| Formula | Symmetry | Case | Functional | Remark | Result | lab value |
|---|---|---|---|---|---|---|
| Ba6Sr2Pd | Fm-3m | (111) surface, 14.4 Å film | r²SCAN+SOC | - | surface energy per unit area 0.28 J m⁻² | - |
| Mg5Sc3 | I4/mmm | - | DFT (LDA) | doubtful: it includes the strain energy of another functional's geometry | formation enthalpy -0.01 eV per atom | - |
| DySI | Pmmn | - | r²SCAN+D3(BJ) | not the ground state | magnetic moment per atom 1.67 Bohr magnetons per atom | - |
| Hf3Zr4CN6 | P1 | - | DFT (LDA) | - | density of electronic states g(E) within roughly 0.4 eV on either side of the Fermi level 0.298 states/eV per atom | - |
| Li2S | P63/mmc | - | DFT (LDA) | - | cell volume per atom 15.1 Å3/atom | Li2S (Fm-3m): volume 15.62 Å³/atom (diffraction) |
| Sc3In | Pm-3m | neutral Sc vacancy, 32-atom cell, Sc-rich | DFT (LDA) | doubtful: it includes the strain energy of another functional's geometry | defect formation enthalpy ΔHf 1.56 eV | - |
| Ba2LuScAu2Te6 | C2/m | - | hybrid DFT (HSE06) | doubtful: it includes the strain energy of another functional's geometry | mixing energy relative to BaScAuTe3 and BaLuAuTe3 in the Cmcm structure -0.701 meV/atom | - |
| Zn2OS | I-42d | (110) surface, 8.7 Å film | DFT (r2SCAN) | - | surface energy per unit area 0.72 J m⁻² | - |
| TaNb2Mn3 | P4/mmm | (110) surface, 8.6 Å film | DFT (r2SCAN) | - | magnetic moment per atom 0.49 Bohr magnetons per atom | - |
| Pt3In | I4/mmm | (100) surface, 8.1 Å film | BLYP | - | vacuum work function 4.74 eV | - |
| Y5RuIr4 | P4/mmm | (101) surface, 13.3 Å film | hybrid DFT (HSE06) | doubtful: it includes the strain energy of another functional's geometry | surface energy per unit area 2.02 J m⁻² | - |
| V3Ru | Cmcm | - | DFT (PBEsol) | - | density of electronic states g(E) within roughly 0.2 eV on either side of the Fermi level 0.555 states/eV per atom | - |
| Zr2Mo2C3 | R3m | - | PET-OMAD-S (machine-learned potential) | - | frequency of the lowest Γ-point optical mode (negative values denote imaginary frequencies) 73.23 cm^-1 | - |
| Al3PAs2 | Pm | Sb substituting for P (site 1 of 2), 1 in 8 | TM | doubtful: it includes the strain energy of another functional's geometry | ΔE_sub 1.22 eV | - |
| LiPrGe | P-62m | - | DFT (PBEsol) | - | unit-cell parameter a 7.105 angstrom; c-axis length 4.370 angstrom; mass density 5.749 g/cm³; average nearest-neighbor distance ⟨dNN⟩ 2.849 angstrom; minimum distance between any two atoms 2.738 angstrom | a = 7.316, c = 4.373 Å (modified Fe2P type) |
| Mg4La2PtCu | Amm2 | neutral Va_{La} defect (next to 10 Mg and 3 Pt), 32 atoms per supercell | AM05 | - | density of electronic states g(E) within roughly 0.4 eV on either side of the Fermi level 0.602 states/eV per atom | - |